Computed values

With DFT (PBEsol), we obtain for delta-HfN a formation energy of -1.87 eV per atom. In the lab, HfN (Fm-3m) shows a formation enthalpy of -373.6 kJ/mol (298 K, Kubaschewski thermochemical tables).

With r2SCAN meta-GGA, we obtain for trigonal B3As2Sb [P3m1] a theoretical Eg of 0.86 eV.